DFT results

Crystal, Space group, System, Method, Remark, Magnetization M [Bohr magnetons per atom], measured
L10 FePd, P4/mmm, -, vdW-DF-cx, -, 1.60, "FePd (alloy, Fm-3m): saturation moment per atom 1.685 μB (magnetic induction)"
Cr2 Cu1 S4, C2/m, -, GGA-PBEsol, not the ground state, 0.29, "Cr2 Cu1 S4 (normal spinel, Fd-3m): saturation moment per atom 0.654 μB"
Fe3 Pd4 Pt1, Pmmm, -, SCAN, -, 1.39, -
AgFe4MnSe8, F-43m, -, r2SCAN meta-GGA, not the ground state, 1.12, -
As1 Gd1 Hg1 O1, P4/nmm, -, GGA-PBEsol, -, 1.75, -
Fe1 Ir1 Pd6, P4/mmm, -, TM, doubtful, 0.42, -
Ce1 Li3 Sb2, P-3m1, -, r2SCAN+SOC, -, 0.16, -
Cl1 Cr1 O1, -, "isolated sheet, uniaxial strain of -1% in the sheet plane, transverse to the shortest primitive vector", PBEsol+U, -, 1.00, -
Al1 Co4 Mn3, Cmmm, (001)-plane biaxial strain: +2.25%, GAM, -, 1.77, -
BaLaNiSbO6, Cm, at 4 GPa, GGA-PBEsol, -, 0.20, -
NbCo2, P63/mmc, -0.8% biaxial strain in the (0001) plane, HISS, "doubtful: the run may have ended in a false, metastable or unconverged electronic or spin state", 1.35, -
Co3PdPt2, Amm2, on the lattice of Co3PdNi2, r2SCAN meta-GGA, -, 1.16, -
Cu1 O8 V3, C2/m, (010)-plane biaxial strain: +1%, GGA-PBEsol, doubtful: the result may have an error that comes from the set-up or the analysis, 0.00, -
FeCo4Cu3, Pmmm, +3% biaxial strain in the (100) plane, r2SCAN meta-GGA, -, 1.32, -
TiZnSn, P63/mmc, -, GGA-PBEsol, -, 0.23, -
Au1 Mn1 O2, R-3m, -, mBEEF, -, 1.00, -
Mo3 Ni4 O16 W1, C2, -, vdW-DF-cx, -, 0.33, -
Mn1 S1, P42/mnm, cell parameters taken from CdS, HSE06 hybrid DFT, -, 2.50, -
Co3 Mn1 Ni2 Pd2, P-4m2, -, r2SCAN meta-GGA, -, 1.46, -
C2H8MnN2O4Te2, P21/c, at p = 8 GPa, B3PW91, -, 0.26, -
Co4 Ga2 Mn1 V1, R-3m, (0001)-plane biaxial strain: -1.5%, r2SCAN meta-GGA, -, 0.81, -
La1 N4 Sm3, Pm-3m, uniaxial strain ∥ [110]: -3.6%, GGA-PBEsol, -, 1.88, -
ErRu2GaC, Cmcm, -, HSE06 hybrid DFT, -, 0.77, -
Ni7 Pd9, I4/mmm, -, r2SCAN meta-GGA, doubtful: a reported test of magnetic order or of stability may not show what is said of it, 0.04, -